Calculated properties

Ni (space group I4/mmm, #139) by PBE (remark: doubtful) -> density of electronic states g(E) within roughly 0.4 eV on either side of the Fermi level 2.147 states/eV per atom
PbSn₄Se₅ (space group I4/mmm, #139), +1.6% biaxial strain in the (001) plane by PBEsol -> cell parameter a 4.294 Å, cell length c 29.82 Å, mass per unit volume 6.504 g/cm3, nearest-neighbor distance averaged over all atoms 2.964 Å, minimum distance from Sn to its nearest neighbors 2.942 Å, longest Sn–neighbour distance in the first coordination sphere 3.036 Å
WO₃ (space group Pm-3m, #221), +0.8% biaxial strain in the (001) plane by r²SCAN -> mean atomic volume 14.0 Å³ per atom [lab value: unstrained WO3 (P21/c): volume = 13.22 Å³/atom (diffraction)]
Ca₃PbF₈ (space group Cmmm, #65) by GLLB-SC -> CBM effective mass 1.27 m₀
BaPbHf₂O₆ (space group P4/mmm, #123) by PBE -> calculated direct band gap 3.489 eV
InGaAlAs3 (space group Cm), Cm order with 57% unlike pairs by PET-OMAD-S (machine-learned potential) -> GH 30.41 GPa, Young's modulus (Voigt–Reuss–Hill average) 78.12 GPa, frequency of the highest optical mode at Γ in the computed cell 347.4 1/cm, total energy minus that of the Cm configuration in which 71% of pairs are unlike -0.346 meV per atom, ν (Hill average) 0.284, empirical Vickers hardness estimate 4.592 GPa
HfTi₂TaN₄ (space group P3m1, #156) by PBE -> E_f -1.50 eV per atom
Ag₂CuSn (space group Pmn2₁, #31), -3.6% biaxial strain in the (001) plane by PBE -> mean atomic volume 17.9 Å³ per atom
SiO₂ (space group I4₁/amd, #141), -0.8% uniaxial strain along [100] by PBE -> strain-induced change in total energy 0.782 meV per atom, σ_uniaxial (tensile > 0) -3.217 GPa
CuAgCl₂ (space group P-4m2, #115), at 1 GPa by PBEsol -> lowest zone-center optical phonon frequency (negative if imaginary) 27.75 1/cm
B₂SbAs (space group P-4m2, #115) by PBE -> GH 100.1 GPa, Young's modulus (Voigt–Reuss–Hill average) 229.8 GPa, stiffness matrix element C11 252.5 GPa, stiffness matrix element C12 16.04 GPa, stiffness matrix element C13 55.88 GPa
ordered Sn₀.₁₂₅Si₀.₈₇₅ (space group P-4m2, #115) by GFN1-xTB (tight binding) -> stiffness matrix element C44 45.34 GPa, ν (Hill average) 0.294, empirical Vickers hardness estimate 5.890 GPa, longitudinal acoustic velocity (polycrystalline average) 6.859 km s⁻¹, polycrystalline transverse sound velocity 3.705 km s⁻¹, Debye temperature derived from elastic moduli 432.7 K